Simulation summary

MACE-MPA-0 (machine-learned potential) predicts that 4H-SiC (P63mc) (at 5 GPa) has a V/N of 10.3 A^3/atom. Measurements on SiC (R3m) at ambient pressure find a volume of 10.33 Å³/atom (diffraction).
DFT-PBEsol predicts that a sheet of PtPdS4 (-1.5% in-plane biaxial strain) has an E_strained − E_unstrained of 5.414 meV/atom and an avg. in-plane σ_2D (tension > 0) of -1.578 N/m.
PET-MAD-S 1.6 (machine-learned potential) gives RuPdZnPb (No. 99) (+1.6% isotropic strain within the (001) plane) an E_strained − E_unstrained of 5.637 meV/atom and a direction-averaged in-plane stress σ_ip (positive for tension) of 3.486 GPa.
PBE+D3(BJ) predicts that wurtzite AlAs (P63mc) has a Voigt–Reuss–Hill shear modulus of 38.82 GPa, a VRH-averaged elastic modulus E of 98.96 GPa, a c11 of 130.7 GPa, a c12 of 51.38 GPa and a c13 of 35.87 GPa. As measured, AlAs (F-43m) has a shear modulus of 42.4 GPa and a Young's modulus of 116 GPa.